DFT results

compound; space group; case; functional; remark; result; expt.
HfO2; Pca21; (100) surface, 5.2 Å film; DFT-PBEsol; -; "⟨dNN⟩ 1.994 Å; vertical distance between the film's topmost and bottommost nuclei 4.486 Å; minimum interatomic distance 1.988 Å"; -
ordered Si0.875Ge0.125; No. 146; -; AM05; doubtful: it includes the strain energy of another functional's geometry; mixing energy relative to Ge and Si in the R-3 structure 6.473 meV atom⁻¹; -
Ti3N2(0001) surface; No. 167; slab thickness = 7.2 Å; DFT-PBEsol; -; E_surf 3.18 J/m²; -
MnCoNi2(110) surface; No. 47; slab thickness = 8.3 Å; DFT-PBE; doubtful; "mean density of states in a window of roughly ±0.2 eV centred on EF 1.102 states/eV per atom; spin polarization near EF -51.75 %"; -
TiMo5Co4Si6; No. 38; -; SevenNet-l3i5 (machine-learned potential); -; "G_VRH 62.21 GPa; Hill Young's modulus EH 169.5 GPa; highest Gamma-point phonon wavenumber of the calculated cell 490.1 cm^-1; mixing enthalpy with respect to Cmcm Ti3Co2Si3 and Cmcm Mo3Co2Si3 -4.305 meV atom⁻¹"; -
HfZrSi2; P21/m; (010) surface, 7.6 Å film; DFT-PBE; -; work function 3.55 eV; -
Cu2InAlO4; No. 12; point defect Pd(Cu), 25% Pd doping; PBE+U; -; "calculated largest eigenvalue gap in the neighborhood of the Fermi level 0.252 eV; calculated HOMO-LUMO gap 0.059 eV"; -
CoNiSi4; No. 123; point defect V(Si)^×, 24 atoms per supercell; DFT-PBEsol; -; mean density of states in a window of roughly ±0.4 eV centred on EF 0.312 states/eV per atom; -
CoRuPt2Ni4Si8; No. 8; -; DFT-r2SCAN; -; "mean density of states in a window of roughly ±0.4 eV centred on EF 0.320 states/eV per atom; mixing enthalpy with respect to Pm CoPtNi2Si4 and Pm RuPtNi2Si4 12.24 meV atom⁻¹"; -
ordered AlAs0.5P0.5; No. 115; -; PET-OMAD-S (machine-learned potential); -; volume 21.6 Å3/atom; -
ordered Mg0.5Zn0.5O; No. 26; point defect V(Mg)^×, 32-atom cell, μi = μi(pure element); DFT-PBE; -; formation energy 8.11 eV; -
Cu3Au-type VIr3; -; -; DFT-PBE; doubtful: it includes the strain energy of another functional's geometry; ΔEf -0.48 eV/atom; -
ordered W0.5Mo0.5Si2(100) surface; No. 12; slab thickness = 11.8 Å; DFT-PBEsol; doubtful: it includes the strain energy of another functional's geometry; E_surf 2.69 J/m²; -
BSbO4(100) surface; No. 82; slab thickness = 4.8 Å; DFT-r2SCAN; -; "⟨dNN⟩ 1.498 Å; vertical distance between the film's topmost and bottommost nuclei 3.790 Å; minimum interatomic distance 1.352 Å"; -
HfTiV2O8; P2; -; DFT-PBEsol; -; net magnetization 0.17 μB/atom; -
Bi2Sb2SeTe5; -; sheet; r2SCAN+D3(BJ); -; calculated electronic band gap 0.86 eV; -
NbWS3Te; No. 156; point defect Cl(S) (site 2 of 3), 1 in every 12 substituted; DFT-PBE; doubtful: it includes the strain energy of another functional's geometry; substitution energy -0.72 eV; -
NiCuAl(010) surface; No. 8; slab thickness = 8.2 Å; AM05; -; work function 3.98 eV; -
ordered Ga0.5Al0.5P; No. 156; point defect V(Ga)^× (site 1 of 3), 36-atom cell, μi = μi(pure element); PET-OMAD-S (machine-learned potential); -; formation energy 4.40 eV; -
SnSi4C5; Cm; neutral Si interstitial, 30-atom cell, from the pure elements; PET-OMat-S (machine-learned potential); -; formation energy 8.30 eV; -
tantalum pentoxide; No. 59; -; MACE-MPA-0 (machine-learned potential); -; volume 14.2 Å3/atom; Ta2O5 (Pmmm): volume = 12.73 Å³/atom (diffraction)
TiVO3; No. 161; point defect Sn(Ti), 1 in every 8 substituted; DFT-PBE; -; "total magnetization of the cell 0.000 μ_B; largest on-site spin moment 1.890 μ_B"; -
Fe2Ni(110) surface; No. 139; slab thickness = 5.3 Å; DFT-PBE; -; E_surf 2.35 J/m²; -
SnGeS4; -; neutral Ge vacancy in a sheet, 24-atom cell; DFT-PBE; -; "thickness between the outermost atoms 3.947 Å; mean outward relaxation of the nearest neighbours around the defect -0.152 Å; maximum host-atom displacement Δr_max 0.915 Å"; -
niobium diantimonide; No. 12; -; DFT-PBEsol; doubtful; mean density of states in a window of roughly ±0.2 eV centred on EF 0.160 states/eV per atom; -
HfZr2N3; No. 8; point defect V(N)^× (site 6 of 6), 36-atom cell, μi = μi(pure element); DFT-PBEsol; -; formation energy 3.56 eV; -
KLaTe2; No. 166; point defect V(Te)^×, 28-atom cell, μi = μi(pure element); DFT-PBE; -; formation energy 3.89 eV; -
hexagonal germanium dioxide(0001) surface; -; slab thickness = 9.4 Å; PBE+D3(BJ); -; E_vac − E_VBM 7.92 eV; -
ordered PbTe0.5Se0.5; No. 26; -; PET-OMat-S (machine-learned potential); -; ΔEf -0.47 eV/atom; -
BaSrCuO2Br(11-20) surface; No. 160; slab thickness = 6.1 Å; DFT-HSE06; -; calculated Eg^dir 2.679 eV; -
HfSnWGeO8; No. 44; -; DFT-PBEsol; -; volume 11.8 Å3/atom; -
SnGeSeTe(11-20) surface; No. 160; slab thickness = 6.3 Å; DFT-PBE; -; E_vac − E_CBM 4.17 eV; -